Simulation summary

Within PET-MAD-S 1.6 (machine-learned potential), Si2TiW (Pmn21) ((010) plane strained biaxially by -2.4%) (remark: doubtful: it relaxed to a cell whose proportions differ from the given one's by over 8%) is found to have a volume of 13.9 A^3/atom.

O2Pb2Se2Zr (I4/mmm) (+3% strain applied along the [110] axis) was studied in SOGGA, where its volume equals 20.0 A^3/atom.

Within r2SCAN meta-GGA, fluorite-type lead dioxide is found to have a volume of 12.6 A^3/atom. Experiment gives PbO2 (P42/mnm) a volume of 13.88 Å³/atom (diffraction).

Sc2Sn4Y (Immm) was studied in PET-OMat-S (machine-learned potential), where its volume equals 26.0 A^3/atom.